| crystal | space group | case | theory | cell volume per atom [Å³/atom] | experiment |
|---|---|---|---|---|---|
| β-N4Si3 | - | uniaxially strained by +0.75% along [0001] | non-SCC DFTB (tight binding) | 10.5 | unstrained N4Si3 (P63/m): volume = 10.39 Å³/atom (150 K, diffraction) |
| Cs3GaCl6 | Fm-3m | - | GGA-PBEsol | 33.8 | - |
| AlO6Sc3 | R3 | - | RPBE | 11.3 | - |
| MgMnSe2 | P-4m2 | - | SevenNet-0+D3(BJ) (machine-learned potential) | 25.4 | - |
| KLaZrNbO6 | F-43m | at 2.5 GPa | GGA-PBEsol | 13.2 | - |
| half-Heusler MnPtSb | - | - | GGA-PBEsol | 19.9 | volume = 19.81 Å³/atom (diffraction) |
| Co2Si2Zr | I4/mmm | - | MACE-MPA-0 (machine-learned potential) | 13.6 | - |
| Al6TaTi2 | C222 | pressure: 5 GPa | GGA-PBEsol | 15.8 | - |
| CdO6Sn2Zn | R3 | biaxially strained by +0.75% in the (10-10) plane | DFT-LDA | 11.9 | - |
| Te | Pm-3m | at 1.5 GPa | MACE-MPA-0 (machine-learned potential) | 31.5 | Te (P3121) at ambient pressure: volume = 33.94 Å³/atom (diffraction) |
| CoRu3 | P-6m2 | biaxially strained by +1% in the (0001) plane | GGA-PBEsol | 12.9 | - |
| AlCu | Pm-3m | - | GGA-PBE | 13.4 | AlCu (C2/m): volume = 14.03 Å³/atom (diffraction) |
| ordered PbS0.75Se0.25 | R-3m | pressure: 1.5 GPa | PW91 | 27.4 | - |
| HfO6TiZr | P3m1 | - | MACE-MPA-0 (machine-learned potential) | 10.6 | - |
| Fe9CoPd2 | P4/mmm | -0.75% biaxial strain in the (001) plane | PET-OMat-S (machine-learned potential) | 12.5 | - |
| AlLaO3 | Imma | - | MACE-MPA-0+D3(BJ) (machine-learned potential) | 10.9 | AlLaO3 (Pm-3m): volume = 11.08 Å³/atom (diffraction) |